How well do first-principles methods describe C6H12Cl2HgN4O3 (P-1)?

Volume: calculated: HSE06+D3 10.64 Å³/atom; rVV10 10.52 Å³/atom; r²SCAN+rVV10 10.28 Å³/atom; SevenNet-0+D3(BJ) (machine-learned potential) 10.48 Å³/atom | expt.: 10.76 Å³/atom (294 K, diffraction)